DFT results

compound & symmetry & system & method & volume [Å³ per atom] & experiment \\
\hline
CsCl-type ZrZn & - & - & PBEsol & 18 & volume = 18.56 Å³/atom (diffraction) \\
Li3PbC2 & Imm2 & - & PBE & 17 & - \\
CuAu-type GaInAs2 & - & - & r²SCAN & 26 & - \\
monoclinic InGa5PAs5 & Cm, No. 8 & biaxial ε∥ = +1.5%, (010) plane & MACE-MPA-0+D3(BJ) (machine-learned potential) & 24 & - \\
orthorhombic SiSn & Pmma, No. 51 & biaxial ε∥ = -1.2%, (100) plane & vdW-DF-C09 & 27 & - \\
tetragonal Pt2Sb & P4/nmm, No. 129 & - & SevenNet-l3i5 (machine-learned potential) & 19 & - \\
monoclinic Cs4SbFeO5 & Cm, No. 8 & - & PBE+U & 29 & - \\
orthorhombic Hf2TiRuN4 & Pmmm, No. 47 & - & PET-OMat-S (machine-learned potential) & 11 & - \\